Calculated properties

According to DFT (r2SCAN), hexagonal yttrium nickel germanide (YNi3Ge2) (P6/mmm) (remark: the magnetic order is undecided) has a net magnetic moment μ of 0.13 μB/atom.

According to DFT (r2SCAN), tetragonal Ba-Cu-Ga compound BaCu2Ga2 (I4/mmm) has a V/N of 21.6 Å³ per atom.

At the DFT (r2SCAN) level, monoclinic Al2Se3 (aluminium selenide) (Cc) shows a density ρ of 3.82 g/cm3, an energy above the convex hull of competing phases of -44 meV/atom and a cohesive energy (E_coh) of 3.97 eV/atom. Measurements on Al2Se3 (Cc) find a density of 3.91 g/cm³ (monoclinic). Measurements on Al2Se3 (phase not stated) find a cohesive energy of 3.93 eV per atom (heats of formation).

At the G0W0@r²SCAN level, BiTaO4 (Pbcn) shows a calculated G0W0 band gap of 4.50 eV. When BiTaO4 (P-1) is measured, the band gap is 2.77 eV (powder, UV-visible diffuse reflectance).

At the the study of doping limits (r²SCAN, against HSE06's band edges) level, chalcopyrite cadmium tin diphosphide (I-42d) shows an n-type doping limit (E_CBM − EF) of -0.379 eV and a p-type doping limit relative to the valence band maximum of 0.15 eV.

At the r²SCANh level, Ga16Ge8OS7 (P1) (no spin) shows a V/N of 21.6 Å³ per atom.

At the DFT (r2SCAN) level, monoclinic cobalt tin silicide (Co3Sn5Si) (C2/m) (remark: the magnetic order is undecided) shows a highest magnetic moment on any atom of 0.82 μ_B, a magnetization of 0.10 T, an unsigned degree of spin polarisation at EF of 3 % and an energy of the lowest non-ferromagnetic order relative to the ferromagnetic state of 3 meV per magnetic atom.

According to DFT (r2SCAN), rhombohedral Sc8CN3 (R-3m) has a rigidity modulus of 61 GPa and a modulus of elasticity in tension of 152 GPa.

At the r²SCAN+rVV10 level, tetragonal nickel thorium sulfide (NiTh4S3) (I4/mmm) shows a V/N of 23.5 Å³ per atom.

At the DFT (r2SCAN) level, CaPdSn (Pnma) shows a calculated band gap Eg of 0.00 eV.

At the r²SCAN+U level, trigonal calcium vanadium oxide (Ca2VO3) (P-3m1) shows a surface oxygen vacancy formation energy of 6.12 eV.

At the the study of adsorption in BEEF-vdW (on RPBE's structures) level, the (150) face of orthorhombic MoSiB (Cmcm) shows a BEEF-vdW ensemble uncertainty in the H adsorption energy of 0.08 eV, a BEEF-vdW uncertainty in the adsorption energy of CO of 0.11 eV and a Bayesian error estimate (BEEF-vdW) for the difference in hydrogen and CO adsorption energies of 0.09 eV.

At the r²SCAN, Reuss's bound at 300 K level, hexagonal gallium titanium nitride (GaTi3N2) (P63/mmc) shows a BR (300 K, r2SCAN) of 187.4 GPa.

At the r²SCAN+rVV10 level, Hf3TiO8 (I-42m) shows a density ρ of 9.11 g/cm3, an energy above the convex hull of competing phases of 29 meV/atom and a cohesive energy (E_coh) of 7.69 eV/atom.

According to hybrid DFT (HSE06), rhombohedral KSbO3 (potassium metaantimonate) (R-3) has a calculated band gap Eg of 4.70 eV.

At the the study of adsorption in HSE06+D4 (starting from r²SCAN's structures) level, the (010) surface of TaNb4B6 (Cmmm) (remark: on one of two sides that nearly tie) shows a HSE06-D4 Ead of H of -1.34 eV.